CaSnSiO5 [C2/c] | revPBE | high-frequency dielectric constant ε_∞ 3.45
tetragonal CsAuI₃ perovskite | MS2 | length of lattice vector a 8.252 Å | c lattice constant 12.157 Å; vs lab value: a = 8.285, c = 12.085 Å (tetragonal distorted perovskite, single crystal, 298 K, single-crystal X-ray diffraction)
InBr (indium(I) bromide) [Cmcm] | HSE06 | formation enthalpy -0.73 eV atom⁻¹; vs lab value: formation enthalpy = -175.3 kJ/mol (298 K)
BaTiSi₃O₉ [P6̄c2] | B3LYP | theoretical energy gap 5.17 eV
lanthanum hafnate pyrochlore | revTPSS (remark: without LO-TO splitting) | highest-frequency Γ mode without LO–TO splitting 750 cm-1; vs lab value: highest zone-centre phonon = 755 cm⁻¹ (pyrochlore, powder, highest Raman-active mode, F2g, Raman spectroscopy)
CsCl-type YAu | PBE0 | formation enthalpy -0.86 eV atom⁻¹
YSAG (yttrium scandium aluminum garnet) | MS2 | volume 11.7 Å^3/atom; vs lab value: volume = 11.55 Å³/atom (diffraction)
L12 Cu₃Au | revPBE | length of lattice vector a 3.810 Å; vs lab value: a = 3.748 Å (L1_2, 298 K)
Pb4(BO3)2(SO4) [P21/c] | r2SCAN+D3 | length of lattice vector a 6.942 Å | b lattice parameter 15.819 Å | c lattice constant 9.533 Å | β angle 109.93 deg
ilmenite NiTiO3 [R-3] | PBEsol (remark: without LO-TO splitting) | highest-frequency Γ mode without LO–TO splitting 655 cm-1; vs lab value: highest zone-centre phonon = 705 cm⁻¹ (powder, Raman spectroscopy)
cubic Hf3N4 [I-43d] | PBEsol | elastic stiffness coefficient c33 460 GPa | elastic stiffness coefficient c44 142 GPa | elastic stiffness coefficient c66 142 GPa
Ba₅(BO₃)₃F [Pnma] | LDA | length of lattice vector a 7.477 Å | b lattice parameter 14.458 Å | c lattice constant 10.126 Å; vs lab value: a = 7.608, b = 14.83, c = 10.287 Å (orthorhombic, Sr5(BO3)3F type, Pnma setting, X-ray diffraction, on the paper's own axes)
D022 TaPd₃ | r2SCAN0 | length of lattice vector a 3.872 Å | c lattice constant 7.960 Å; vs lab value: a = 3.88, c = 7.978 Å (D022)
L21 Ni₂VSn | r2SCANh (remark: in its own antiferromagnetic order) | magnetic moment per atom 0.00 Bohr magnetons per atom
almandine garnet Fe₃Al₂Si₃O₁₂ | HSEsol | length of lattice vector a 11.435 Å; vs lab value: a = 11.52 Å (almandine)
altaite (lead telluride) | LAK | elastic stiffness coefficient c33 90.3 GPa | elastic stiffness coefficient c44 14.9 GPa | elastic stiffness coefficient c66 14.9 GPa; vs lab value: C44 = 13.4 GPa (NaCl structure, single crystal, 298 K, ultrasonic)